Simulation summary

compound & symmetry & case & functional & remark & result & measured \\
\hline
Ni$_{6}$AlGe & P4/mmm & - & r²SCAN+DMFT at 600 K with a fixed double counting, paramagnetic & - & gap in the paramagnetic DMFT spectral function 0.0 eV; maximum persistent local moment μ$_{loc}$ (one Cartesian component, paramagnetic DMFT) 0.14 Bohr magnetons & - \\
Pt$_{9}$In$_{2}$Bi & P4/mmm & - & r2SCAN & - & mean atomic volume 16.6 Å3/atom & - \\
Fe$_{5}$Co$_{6}$Al & Immm & - & r2SCAN & - & shear modulus G 121 GPa; elastic modulus 303 GPa & - \\
beta-silylpotassium & - & - & HSE06 & - & computed min. direct gap 3.24 eV & - \\
NaIrS$_{2}$ & R$\bar{3}$m & - & HSE06 & - & computed E$_{g}$ 2.16 eV & - \\
Na$_{2}$PdP$_{2}$O$_{7}$ & C2/c & - & r²SCAN+rVV10 & - & mean atomic volume 12.6 Å3/atom & volume 12.96 Å³/atom (diffraction) \\
Ba$_{5}$Bi$_{2}$O$_{2}$ (102) & P4/mmm & - & r²SCAN+rVV10 & may be polar & surface energy 0.66 J/m2 & - \\
YZnAsO (103) & P4/nmm & - & r²SCAN+rVV10 & may be polar & surface energy 1.12 J/m2 & - \\
Cr$_{9}$FeB$_{6}$ & I4/m & - & r2SCAN & - & maximum local magnetic moment 1.99 Bohr magnetons; net magnetization 0.00 T; absolute value of the spin polarization at E$_{F}$ 0.00 %; FM stabilisation energy against the most favourable competing order -14 meV per magnetic atom & - \\
TaFeGe & Pnma & - & PBEsol & - & E$_{form}$ -0.39 eV/atom & - \\
ZrCoBi & F-43m & (100) surface, no spin & r²SCAN+rVV10 & may be polar & surface energy 2.13 J/m2 & - \\
CaY$_{3}$Rh$_{8}$ & R3m & - & the RPA on the volume (on r²SCAN's orbitals) & - & volume in the random-phase approximation 17.62 Å3/atom & - \\